First-principles data

DFT (PBEsol) run on Sn2Si5 (C2/m, no. 12), (100) surface plane, 16.4 Å film with H-terminated surfaces finished: calculated lowest direct bandgap = 0.244 eV
HISS run on ordered WS1.5Te0.5 (C2/m, no. 12), freestanding sheet, 3L finished: calculated lowest direct bandgap = 1.949 eV, hole effective mass (harmonic mean over directions) = 0.643 m₀
HSE06 hybrid DFT run on ordered Cd0.5Zn0.5Se0.5Te0.5 (Cc, no. 9), (010) surface plane, slab thickness = 4.3 Å finished: calculated lowest direct bandgap = 3.019 eV
optB88-vdW run on RbLiBr2 (Immm) finished: calculated lowest direct bandgap = 4.138 eV
r2SCAN-L run on HfZrSnSe6 (R3, no. 146), freestanding sheet, layer count 1 finished: calculated lowest direct bandgap = 0.890 eV
BLYP run on SrSn2Te3 (Immm, no. 71), (100) surface plane, slab thickness = 9.1 Å finished: calculated lowest direct bandgap = 1.065 eV
r2SCAN+rVV10 run on ordered In0.4Al0.6As (Cm, no. 8), (010) surface plane, slab thickness = 8.3 Å finished: calculated lowest direct bandgap = 1.691 eV
HISS run on Ag2GeTe3 (Cmc21, no. 36), (110) surface plane, slab thickness = 13.2 Å finished: calculated lowest direct bandgap = 1.470 eV
HSE06 hybrid DFT run on Ag3PTe4 (Pmn21, no. 31), (100) surface plane, slab thickness = 17.3 Å finished: calculated lowest direct bandgap = 1.307 eV
HSE06 hybrid DFT run on CaAlAsO (P63mc, no. 186), (11-20) surface plane, slab thickness = 9.7 Å finished: calculated lowest direct bandgap = 2.942 eV
DFT (PBEsol) run on InGa2B2Sb5 (R3m, no. 160), (11-20) surface plane, slab thickness = 8.2 Å finished: calculated lowest direct bandgap = 0.370 eV
PBEsol+D3 run on LiSrAs (Pnma, no. 62), (010) surface plane, slab thickness = 11.2 Å finished: calculated lowest direct bandgap = 1.182 eV
HSE06 hybrid DFT run on KCN (Pmmn, no. 59) finished: calculated lowest direct bandgap = 7.200 eV
HSE12s run on TiSiC2 (P-4m2, no. 115), (100) surface plane, slab thickness = 11.1 Å finished: calculated lowest direct bandgap = 1.143 eV
HSE12s+SOC run on FrLiPo (P4/nmm, no. 129), (100) surface plane, slab thickness = 15.4 Å finished: calculated lowest direct bandgap = 1.254 eV
HSE06+D3(BJ) run on Ti2Pt3Se10 (C2/m), sheet, 1 layer finished: calculated lowest direct bandgap = 0.802 eV
r2SCAN meta-GGA run on ordered Sr0.8Ca0.2O (I4/m, no. 87), (110) surface plane, slab thickness = 16.9 Å finished: calculated lowest direct bandgap = 2.715 eV
HSE06 hybrid DFT run on Mg2ZnS2Se (Cmc21), (110) surface, 18.0 Å film finished: calculated lowest direct bandgap = 3.892 eV
DFT (PBEsol) run on ordered Hg0.2Zn0.8S0.8Se0.2 (Imm2, no. 44), (100) surface plane, slab thickness = 3.9 Å finished: calculated lowest direct bandgap = 1.970 eV
DFT (PBEsol) run on RbLi2YCl6 (R-3, no. 148), (11-20) surface plane, slab thickness = 9.7 Å finished: calculated lowest direct bandgap = 4.532 eV
HISS run on ordered Ga0.5Al0.5Se0.5S0.5 (P-3m1, no. 164), freestanding sheet, 2L finished: calculated lowest direct bandgap = 3.812 eV
rVV10 run on Sn2ZrF8 (C2/m, no. 12), freestanding sheet, layer count 1 finished: calculated lowest direct bandgap = 4.591 eV
optB86b-vdW run on NbAsO5 (P4/n, no. 85), (100) surface plane, slab thickness = 16.5 Å finished: calculated lowest direct bandgap = 2.632 eV
HSE12 run on ordered Mg0.2Cd0.8O (I4/m, no. 87), (001) surface plane, slab thickness = 6.9 Å finished: calculated lowest direct bandgap = 2.399 eV
HISS run on GaO (Immm, no. 71), (010) surface plane, slab thickness = 9.9 Å finished: calculated lowest direct bandgap = 3.829 eV
HSE06+D3 run on ordered Hf0.25Zr0.75S2 (R-3m, no. 166), freestanding sheet, 3L finished: calculated lowest direct bandgap = 1.826 eV
DFT (PBEsol) run on SrAu2SnS4 (I222, no. 23), (100) surface plane, slab thickness = 9.7 Å finished: calculated lowest direct bandgap = 1.240 eV
r2SCAN+D3(BJ) run on ordered Mg0.25Zn0.75S (Cm, no. 8), (010) surface plane, slab thickness = 7.7 Å finished: calculated lowest direct bandgap = 3.325 eV [measured: Mg0.25Zn0.75S (alloy, P63mc): band gap = 3.95 eV (film, 300 K, optical transmission)]
r2SCAN+rVV10 run on SrTcO3 (C2/m, no. 12), (001) surface plane, slab thickness = 8.2 Å (remark: doubtful: the gap is so narrow that the bands may be crossed or inverted) finished: calculated lowest direct bandgap = 0.156 eV
evGW0@r2SCAN run on Rb2ZrBr6 (Fm-3m, no. 225) finished: calculated lowest direct bandgap = 5.544 eV
r2SCAN meta-GGA run on Sr2Ti2AsSbOF2 (I4mm), (100) surface, 8.1 Å film (remark: doubtful: the gap is so narrow that the bands may be crossed or inverted) finished: calculated lowest direct bandgap = 0.286 eV
DFT (PBEsol) run on Cd3Se2Te (Imm2, no. 44), (010) surface plane, slab thickness = 19.8 Å finished: calculated lowest direct bandgap = 0.788 eV